Simulation summary

[DFT (LDA)] (110) NiPtMnFe3 surface [No. 99], d_slab = 5.4 Å: density of states within about 0.2 eV of the Fermi energy = 1.322 states/eV per atom, spin polarization P close to the Fermi level = -38.24 %, maximum local spin moment = 3.724 Bohr magnetons
[PBE+rVV10L] BiSbSeTe2 [No. 12], two-dimensional crystal, N = 2 layers: IP = 4.94 eV
[PET-OMAD-S (machine-learned potential)] Si3C2Ge [No. 119]: B_0 = 151 GPa
[PET-OMAD-S+D3(BJ) (machine-learned potential)] Cs2Pb2BrCl5 [I4/mmm]: Hill-averaged shear modulus G_H = 9.82 GPa, Hill-averaged Young's modulus = 26.18 GPa, highest zone-center phonon frequency of the computed cell = 272.7 cm^-1
[DFT (PBE)] 1T-rhodium ditelluride: density of states within about 0.2 eV of the Fermi energy = 0.546 states/eV per atom, ⟨v_F⟩ = 6.354 10⁵ m/s
[DFT (PBE)] orthorhombic plumbous chloride, substitutional antimony impurity at the lead site, doped with 25% antimony: calculated max. energy gap near E_F = 1.944 eV, calculated gap between the highest occupied and lowest unoccupied levels = 0.000 eV [experimental value: undoped PbCl2 (orthorhombic, Pnma): band gap = 4.88 eV (298 K)]
[SCAN] V2W2ScHf [No. 44]: density of states within about 0.4 eV of the Fermi energy = 1.506 states/eV per atom
[DFT (LDA)] triarsenic acid (H5As3O10) [No. 2]: E_form = -1.30 eV atom⁻¹ [experimental value: (As2O5)3(H2O)5 (phase not stated): formation enthalpy = -4248.4 kJ/mol (298 K)]
[LAK] CdI2-type hafnium(IV) sulfide, two-dimensional crystal, N = 5 layers: IP = 6.66 eV
[DFT (PBEsol)] (001) TiZrSi4 surface [No. 12], d_slab = 21.7 Å: surface energy per unit area = 1.67 J/m^2
[DFT (PBEsol)] zinc silicon nitride (ZnSiN2) [No. 160], neutral zinc-on-nitrogen antisite defect (next to 3 Si and 1 Zn), calculated in a cell of 28 atoms: calculated max. energy gap near E_F = 0.564 eV, calculated gap between the highest occupied and lowest unoccupied levels = 0.000 eV
[DFT (PBEsol)] MgZnO2 [Pmmn], (010) surface, 4.2 Å film: IP = 5.26 eV
[DFT (PBE)] dihafnium silicide (Hf2Si) [No. 140] (remark: doubtful: it includes the strain energy of another functional's geometry): E_form = -0.71 eV atom⁻¹ [experimental value: formation enthalpy = -190 kJ/mol (298 K)]
[SCAN] (11-20) AlGa2AsSb2 surface [No. 156], d_slab = 4.2 Å: IP = 5.24 eV
[DFT (PBEsol)] ZrHfBa2O6 [No. 123], substitutional chlorine impurity at the oxygen site (next to 2 Hf), 1 out of 18: energy of substitution = 4.44 eV
[PW91] Ge2SeS3 [C2]: m_e* = 0.70 m0
[DFT (PBEsol)] (001) SnNiAu surface [No. 139], d_slab = 18.8 Å: surface energy per unit area = 0.81 J/m^2
[PET-OMAD-S (machine-learned potential)] Ta2NbW3C5 [P1]: Hill-averaged shear modulus G_H = 169.0 GPa, Hill-averaged Young's modulus = 430.8 GPa, highest zone-center phonon frequency of the computed cell = 737.2 cm^-1, E_mix (ref. Nb3W3C5 and Ta3W3C5, both Cm) = -0.301 meV atom⁻¹, isotropic Poisson ratio (VRH) = 0.275, aggregate compressional wave velocity V_P = 6.151 km/s
[SevenNet-0 (machine-learned potential)] Ti3ZrSi4 [No. 6], substitutional sodium impurity at the zirconium site, 1 in every 4, with -2.4% equibiaxial strain parallel to (100) in the ordered crystal's frame: energy of substitution = 3.10 eV
[DFT (PBEsol)] PtLiNaH4 [No. 119]: m_e* = 0.54 m0
[HSE06@PBE] (010) SnSiO4 surface [No. 65], d_slab = 13.0 Å: EA = 5.55 eV
[PET-OMat-S (machine-learned potential)] AgNaCl2 [No. 10], neutral silver vacancy (site 2 of 2), 24-atom supercell, elemental reference states: formation enthalpy = 0.70 eV
[DFT (PBEsol)] KCsH2F4 [No. 97]: direction-averaged hole mass m_h (harmonic mean) = 2.914 m0
[DFT (PBEsol)] In2PAs [No. 160]: E_form = -0.19 eV atom⁻¹
[DFT (LDA)] Sb2SeTe2 [P1], neutral Te vacancy (site 2 of 4), 30-atom cell: calculated max. energy gap near E_F = 0.308 eV, calculated gap between the highest occupied and lowest unoccupied levels = 0.308 eV [experimental value: undoped Sb2SeTe2 (R-3m): band gap = 0.34 eV (296 K, optical transmission)]
[DFT (r2SCAN)] titanium monosilicide (TiSi) [No. 65]: density of states within about 0.4 eV of the Fermi energy = 0.562 states/eV per atom
[DFT (PBE)] Ga2InLi2As [No. 156], substitutional germanium impurity at the gallium site (next to 1 As, 3 In and 3 Li), 1 out of 12: density of states within about 0.4 eV of the Fermi energy = 0.271 states/eV per atom
[DFT (PBEsol)] GeSi9 [No. 160], neutral silicon vacancy (site 8 of 9), 30-atom cell, Ge-rich growth conditions: formation enthalpy = 2.69 eV
[PET-MAD-S 1.6+D3(BJ) (machine-learned potential)] Ga4Se3S [No. 156], neutral sulfur vacancy, 32-atom supercell, elemental reference states: formation enthalpy = 3.83 eV
[rev-vdW-DF2] SnTiS4 [No. 10]: mean atomic volume = 21.1 Å3/atom
[DFT (PBEsol)] GeSi3 [No. 160], neutral silicon vacancy (next to 1 Ge and 3 Si), calculated in a cell of 28 atoms (remark: doubtful: the moment doesn't fit the electron count, so bands are partly filled on this k-mesh): total spin magnetic moment of the cell = 0.667 Bohr magnetons, maximum local spin moment = 0.034 Bohr magnetons
[DFT (LDA)] NbTiO4, thin (010)-oriented layer, film thickness ca. 10 Å, Miller indices {110} in the underlying tetragonal lattice, S substitution at the outermost O positions: density of states within about 0.2 eV of the Fermi energy = 0.548 states/eV per atom